La$_{4}$Ir$_{3}$Ge in Pmm2, #25, under 6 GPa
functional: GGA-PBEsol
volume: 22.5 Å³/atom

Na2LaSbTe3S in Pm
functional: PET-OMat-S+D3(BJ) (machine-learned potential)
volume: 29.8 Å³/atom

Bi$_{2}$Se$_{2}$Te in Pm, #6
functional: DFT-LDA
volume: 29.2 Å³/atom
measured: Bi2Se2Te (R-3m): volume = 29.43 Å³/atom (diffraction)

ScCsSe$_{2}$O$_{8}$ in P$\bar{3}$m1, #164
functional: MACE-MPA-0 (machine-learned potential)
volume: 19.9 Å³/atom

Ga$_{2}$AlN$_{2}$P in P3m1, #156, under 5 GPa
functional: GGA-PBEsol
volume: 13.2 Å³/atom

Nb2Au in C2/m
functional: PET-OMat-S (machine-learned potential)
volume: 18.1 Å³/atom

face-centered cubic argon
functional: r2SCAN+rVV10
volume: 33.7 Å³/atom

dibarium trisilicate (Ba$_{2}$Si$_{3}$O$_{8}$) in P2$_{1}$, #4, biaxial ε$_{∥}$ = +1.5%, (001) plane
functional: PBEsol+D3(BJ)
volume: 15.2 Å³/atom
measured: unstrained Ba2Si3O8 (P21): volume = 15.67 Å³/atom (diffraction)

TiPdAl in P6$_{3}$/mmc, #194
functional: HSE
volume: 15.1 Å³/atom

LiP3O8 in C2/m
functional: TPSS
volume: 12.1 Å³/atom

BaSrCd$_{2}$ in R3m, #160
functional: r²SCAN
volume: 42.6 Å³/atom

Ru$_{3}$Mo$_{3}$Ni$_{2}$ in P4mm, #99
functional: MACE-MPA-0 (machine-learned potential)
volume: 13.8 Å³/atom